compound; symmetry; case; method; remark; result; experimental value
Ti3InN; Pm-3m; (100) surface; PET-MAD, on structures that it relaxed and DFT didn't; on the Ti2N side of (100), O next to Ti, H to N and Ti; "H2O dissociation barrier from the adsorbed state, with energies and relaxed structures from a machine-learned interatomic potential 0.32 eV; MLIP transition-state energy for H2O dissociation on MLIP-relaxed structures -0.404 eV"; -
BiTeCl; P63mc; -; HSE06+D3; -; "calculated direct band gap 1.71 eV; calculated band gap with SOC 0.66 eV; mass density 6.61 g/cm^3; formation energy ΔEcp relative to the most competing phases 1 meV/atom"; band gap = 0.77 eV (an absorption edge that doping may raise slightly, at 5 K, by infrared transmission, on thin flakes), band gap = 0.7 eV (polar hexagonal layered, optical spectroscopy)
Y4O4S3; Amm2; start: r²SCAN; GW (G₀W₀@r2SCAN); -; calculated band gap 3.60 eV; -
Zr2AuIn; P4/mmm; -; DFT-r2SCAN; -; B0 117 GPa; -
TaV2C; Cmcm; isolated Cl solute atom; DFT-r2SCAN; -; "heat of solution of chlorine on the carbon sublattice 0.67 eV; ΔH_sol(Cl on C site) at saturation 3.21 eV; change in supercell volume on replacing one carbon atom with chlorine 7.1 Å3"; -
La2O(CN2)2; C2/c; (100) surface; DFT-r2SCAN; -; E_surf 0.53 J/m²; -
Na2CuTaSe4; C2/c; -; DFT-r2SCAN; -; volume per atom 27.0 Å^3/atom; -
BaCaO2; R-3m; -; DFT-r2SCAN; -; net magnetization 0.00 Bohr magnetons per atom; -
Pd5HgSe; P4/mmm; -; DFT-r2SCAN; -; volume per atom 16.6 Å^3/atom; -
orthorhombic LiGaSe2; -; (010) surface, atoms: as cut; band alignment in G0W0 (on r2SCAN's bands); -; "ionization energy (G0W0) 6.81 eV; EA (G0W0) 2.98 eV"; -
cubic ZrP2O7; Pa-3; -; DFT-HSE06; -; calculated direct band gap 6.57 eV; -
Rb2SbBr5; Pnma; (101) surface; r2SCAN+rVV10; -; E_surf 0.16 J/m²; -